Calculated properties

tetragonal cadmium indium telluride (#87) / PBEsol / volume 34.0 Å³ per atom [lab value: CdIn2Te4 (I-4): volume 34.10 Å³/atom (diffraction)]
SiH3I (Pmn21), at 3 GPa / HSE06+D3 / calculated smallest direct gap 3.675 eV